Computed values

## Tl2NaF4 (space group C2/m)
r2SCAN+rVV10 results
calculated band-gap energy: 2.95 eV

## trigonal yttrium oxide fluoride
DD-r2SCANH with spin-orbit coupling results
calculated band-gap energy: 8.25 eV
experimental value: band gap = 7.2 eV (powder)